Experiment gives AgNb3O8 (Ibam) a volume of 11.16 Å³/atom (diffraction).
Q: What does GGA-PBEsol give for AgNb₃O₈ (C2/c, No. 15)?
A: The atomic volume is 12.4 Å³/atom.

Q: What does PET-OMat-S (machine-learned potential) give for Ag₃Cu (I4/mmm, No. 139)?
A: The atomic volume is 16.4 Å³/atom.

Q: What does GGA-PBEsol give for Ba₂Rh (Fm3̄m, No. 225)?
A: The atomic volume is 33.3 Å³/atom.

Task: estimate the HSE06+D3(BJ) result for In₄SSe₃ (R3m, No. 160) (at 2 gigapascals).
Answer: atomic volume 26.0 Å³/atom